DFT results

Task: estimate the BLYP result for delafossite LaCuO₂.
Answer: heat of formation -2.52 eV per atom

Task: estimate the PBE+D3 result for marokite (CaMn₂O₄).
Answer: heat of formation -2.18 eV per atom

Q: What does HSE06, corrected for spin-orbit coupling give for hexagonal perovskite Ba₅Ta₄O₁₅?
A: The heat of formation is -3.12 eV per atom.

When PbCl2 (Pnma) is measured, the formation enthalpy is -359.4 kJ/mol (C23, 298.15 K).
Q: What does HSEsol give for orthorhombic PbCl₂?
A: The heat of formation is -1.24 eV per atom.

Q: What does optB86b-vdW give for RbPb2Cl5 (space group P21/c)?
A: The heat of formation is -1.59 eV per atom.

Q: What does r²SCAN+rVV10, corrected for spin-orbit coupling give for Cs₂Hg₃I₈ (space group #8)?
A: The heat of formation is -0.80 eV per atom.

In the lab, NbF5 (C2/m) shows a formation enthalpy of -1813 kJ/mol (monoclinic, 298 K).
Q: What does r²SCAN+rVV10 give for NbF₅ (space group #12)?
A: The heat of formation is -3.36 eV per atom.

Experimentally, GaAsO4 (P3121) has a formation enthalpy of -240.6 kcal/mol (298 K).
Task: estimate the revTPSS result for α-quartz-type GaAsO₄.
Answer: heat of formation -1.48 eV per atom

When LuPO4 (I41/amd) is measured, the formation enthalpy is -1956 kJ/mol (powder, 298.15 K, oxide-melt solution calorimetry).
Q: What does PBE+D3 give for zircon-type LuPO4 (space group I41/amd)?
A: The heat of formation is -3.04 eV per atom.

Experiment gives CuCrO2 (R-3m) a formation enthalpy of -670.8 kJ/mol (delafossite 3R, powder, 298 K, third-law analysis of literature emf data with measured heat capacity).
Q: What does rVV10 give for CuCrO2 (space group R-3m)?
A: The heat of formation is -1.60 eV per atom.

In experiments on SrCO3 (Pnma), the formation enthalpy is -1220.1 kJ/mol (298 K).
Task: estimate the MS2 result for strontianite (SrCO₃).
Answer: heat of formation -2.32 eV per atom

As measured, Co2Si (Pnma) has a formation enthalpy of -114 kJ/mol, or -0.394 eV/atom (298 K).
Task: estimate the PBE0 result for Co₂Si (space group #62).
Answer: heat of formation -0.22 eV per atom

Experimentally, OsP2 (Pnnm) has a formation enthalpy of -33 kcal/mol (298 K).
Q: What does r²SCAN0 give for marcasite-type OsP₂?
A: The heat of formation is -0.76 eV per atom.

Q: What does HSE06, corrected for spin-orbit coupling give for half-Heusler LuPtBi?
A: The heat of formation is -1.11 eV per atom.

Experiment gives Rb2S (Fm-3m) a formation enthalpy of -362 kJ/mol (298 K, thermochemical tables).
Q: What does PET-MAD (a learned potential that was trained on r²SCAN), at its own relaxed structure and not DFT's give for antifluorite Rb2S (space group Fm-3m)?
A: The heat of formation is -1.22 eV per atom.

In experiments on ScN (Fm-3m), the formation enthalpy is -285 kJ/mol (298 K).
Task: estimate the r2SCAN meta-GGA result for cubic ScN.
Answer: heat of formation -2.18 eV per atom

Measurements on ScRh3 (Pm-3m) find a formation enthalpy of -0.536 eV per atom (give or take 0.015, by direct synthesis calorimetry).
Q: What does HSE06+D3 give for ScRh₃ (space group #221)?
A: The heat of formation is -0.80 eV per atom.

Q: What does SCAN give for scheelite-type ZrGeO₄?
A: The heat of formation is -2.81 eV per atom.

Measurements on V5Si3 (I4/mcm) find a formation enthalpy of -401.7 kJ/mol.
Q: What does revTPSS give for W5Si3-type V₅Si₃?
A: The heat of formation is -0.68 eV per atom.

In experiments on Li2MoO4 (R-3), the formation enthalpy is -363.36 kcal/mol, or -2.251 eV/atom (298 K).
Task: estimate the vdW-DF-cx result for Li₂MoO₄ (space group #148).
Answer: heat of formation -2.22 eV per atom

Task: estimate the HSE06+D3 result for CsErZnSe₃ (space group #63).
Answer: heat of formation -1.65 eV per atom

Q: What does r²SCAN0 give for eitelite Na₂Mg(CO₃)₂?
A: The heat of formation is -2.07 eV per atom.

Q: What does AM05 give for RhAs3 (space group Im-3)?
A: The heat of formation is -0.46 eV per atom.

In experiments on TeO2 (P41212), the formation enthalpy is -322.7 kJ/mol.
Q: What does DFT (PBEsol) give for α-TeO₂ (space group #92)?
A: The heat of formation is -1.06 eV per atom.